| Compound | Symmetry | Method | Result | experiment |
|---|---|---|---|---|
| antifluorite diberyllium boride | - | revPBE+D3 | E_form 0.1 eV per atom | formation enthalpy -16.7 kcal/mol, or -0.241 eV/atom (298 K) |
| In2Ag2GeSe6 | Cc | HSEsol | calculated minimum direct band gap 1.30 eV | band gap 1.62 eV (100 K, optical absorption edge) |
| hexagonal lanthanum tribromide | P63/m | HSE06+D3 | average volume per atom 30 Å³/atom | volume 30.98 Å³/atom (diffraction) |
| PdSc | Pm-3m | rVV10 | a-axis lattice constant 3.326 Å | a = 3.283 Å (CsCl type) |
| tetragonal iron hemiboride | - | rev-vdW-DF2 | E_form -0.3 eV per atom | formation enthalpy -71.13 kJ/mol (298 K) |
| barium pentatitanate (BaTi5O11) | P21/c | revPBE+D3 | electronic part of the relative permittivity (ε_el) 5.89 | - |
| copper(II) metaarsenite (CuAs2O4) | P42/mbc | r2SCAN+rVV10 | E_form -1.2 eV per atom | - |
| stibiocolumbite (NbSbO4) | - | revPBE+D3 | average volume per atom 14 Å³/atom | volume 13.47 Å³/atom (diffraction) |
| yttrium tritelluride (YTe3) | Cmcm | HSE06+D3 | a-axis lattice constant 4.242 Å; lattice parameter b 24.757 Å; lattice parameter c 4.236 Å | - |
| hauerite (manganese disulphide) | Pa-3 | GGA-PBEsol | E_form -0.6 eV per atom | formation enthalpy -53.5 kcal/mol (298 K) |
| rock-salt terbium(III) nitride | - | PBE0 | average volume per atom 15 Å³/atom | volume 15.01 Å³/atom (diffraction) |
| Sr2Si5N8 | Pmn21 | r²SCAN | E_form -1.4 eV per atom | - |